DFT results

PBE+U run on KNaVF5 [Cmcm] finished: highest spin moment of any atom = 1.890 μ_B
MACE-MPA-0 (machine-learned potential) run on Ba2AgAuAs2 [P-6m2] finished: Hill-averaged shear modulus GH = 30.23 GPa, modulus of elasticity (Hill average) = 74.99 GPa, elastic stiffness c11 = 105.7 GPa, elastic stiffness c12 = 34.52 GPa, elastic stiffness c13 = 24.20 GPa, elastic stiffness c33 = 68.52 GPa
PET-OMAD-S (machine-learned potential) run on Ba2TiSnO6 [P4/mmm], +1% (001) biaxial strain finished: mean atomic volume = 13 Å³/atom
vdW-DF-cx run on NaNbSe2 [P63/mmc] finished: average electron effective mass = 0.55 mₑ
DFT (PBE) run on B2 TaRu (remark: doubtful) finished: mean magnitude of the group velocity on the Fermi surface = 3.018 10⁵ m/s
DFT (PBE) run on BP [P-6m2] finished: DOS near EF (about ±0.2 eV) = 0.313 states/eV per atom, mean magnitude of the group velocity on the Fermi surface = 14.14 10⁵ m/s, energy relative to zinc blende = 1298 meV per atom
optB88-vdW run on Ti2PbC MAX phase, under biaxial strain of +1.5% in the (0001) plane, other dimensions fixed finished: DOS near EF (about ±0.2 eV) = 0.584 states/eV per atom
DFT (PBEsol) run on HfSi3C2Ge2 [Cm] finished: DOS near EF (about ±0.2 eV) = 0.131 states/eV per atom
rSCAN run on SnBiSbSe4 [R3m] finished: theoretical band-gap energy = 0.3 eV
DFT (PBEsol) run on ScVGaAs [Pmn21], at 4 GPa finished: mean atomic volume = 16 Å³/atom
DFT-LDA run on BiGaSe2Te, freestanding sheet, in the unit cell of BiSbSe2Te (remark: doubtful) finished: IP = 6.2 eV
hybrid DFT (HSE06) run on CdSnO3 [R32], -3% (0001) biaxial strain finished: theoretical band-gap energy = 2.2 eV [experiment: unstrained CdSnO3 (perovskite): band gap = 3.0 eV]
rev-vdW-DF2 run on AlIn2N3 [C2/m] finished: average In-site bond length (3 nearest neighbors) = 2.074 Å
DFT (r2SCAN) run on CoS2 [Pa-3], spins ferromagnetic finished: theoretical band-gap energy = 0.0 eV [experiment: CoS2 (Pa-3): band gap = 0 eV (a metal, no gap)]
DFT (PBE) run on CsCl-type RuSi [Pm-3m], at 3 GPa (remark: doubtful) finished: DOS near EF (about ±0.2 eV) = 0.115 states/eV per atom
DFT (r2SCAN) run on MgMnPtO4 [Imma] finished: highest spin moment of any atom = 4.420 μ_B
GFN1-xTB (tight binding) run on Mo2CoS4 [C2/m], +0.5% (001) biaxial strain finished: mean atomic volume = 16 Å³/atom [experiment: unstrained Mo2CoS4 (C2/m): volume = 15.82 Å³/atom (diffraction)]
DFT (PBEsol) run on SnGeSTe [R3m], -1.2% (0001) biaxial strain finished: lowest ω_opt(Γ) (< 0 if imaginary) = 71.65 cm⁻¹
DFT (r2SCAN) run on wurtzite SiC finished: mean atomic volume = 10 Å³/atom [experiment: volume = 10.34 Å³/atom (diffraction)]
PET-MAD-S 1.6 (machine-learned potential) run on Mo6RhPt [P4/mmm] finished: Hill-averaged shear modulus GH = 58.57 GPa, modulus of elasticity (Hill average) = 161.9 GPa, elastic stiffness c11 = 262.1 GPa, elastic stiffness c12 = 210.2 GPa, elastic stiffness c13 = 213.7 GPa, elastic stiffness c33 = 255.2 GPa
PET-MAD-S 1.6 (machine-learned potential) run on SbGaAlP3 [Imm2] (remark: without LO-TO splitting) finished: top zone-centre optical mode = 413 cm⁻¹
PBE+D4 run on w-BN [P63mc], -2.4% biaxial strain in the (0001) plane finished: elastic strain energy = 24.87 meV per atom, average in-plane stress (tensile positive) = -29.26 GPa
DFT (PBEsol) run on Cr [Im-3m] (remark: doubtful) finished: B0 = 289 GPa [experiment: bulk modulus = 160.3 GPa (293 K)]
r2SCAN+D3(BJ) run on ordered Ga0.5Al0.5P [R3m] finished: lowest ω_opt(Γ) (< 0 if imaginary) = 85.17 cm⁻¹, mean clamped-ion dielectric constant = 10.32, isotropically averaged refractive index n(λ → ∞) = 3.212
PBE+D3(BJ) run on VSnS4 [P2/m], +1.5% (100) biaxial strain (remark: not the ground state) finished: a-axis lattice constant = 5.341 Å, unit-cell parameter b = 3.489 Å, lattice parameter c = 6.369 Å, ρ_calc = 4.168 g cm⁻³, mean nearest-neighbour (NN) spacing = 2.419 Å, shortest V–neighbor distance in the first coordination shell = 2.377 Å
DFT (PBE) run on Ni2Si [I4/mmm] finished: mean atomic volume = 13 Å³/atom [experiment: Ni2Si (P63/mmc): volume = 10.22 Å³/atom (diffraction)]
DFT (PBE) run on Sc2GaAl [Cmmm] finished: longest Ga–X distance (X = first-shell neighbor) = 3.145 Å
revTPSS run on NbVO4 [Cmmm], +1.5% uniaxial strain along [001] finished: DOS near EF (about ±0.2 eV) = 0.528 states/eV per atom, spin polarization P close to the Fermi level = 92.12 %, highest spin moment of any atom = 1.704 μ_B
DFT-LDA run on MnPTe3 [C2/m] finished: DOS near EF (about ±0.2 eV) = 0.425 states/eV per atom, highest spin moment of any atom = 2.466 μ_B
DFT (r2SCAN) run on Ba4Co6WO16 [I-4m2] finished: highest spin moment of any atom = 2.800 μ_B
optB88-vdW run on PtCd2Zn [P4/mmm], +1% axial strain in the [001] direction (remark: doubtful) finished: elastic strain energy = 0.706 meV per atom
DFT-LDA run on γ-GeTe finished: B0 = 47 GPa [experiment: GeTe (R3m): bulk modulus = 49.9 GPa]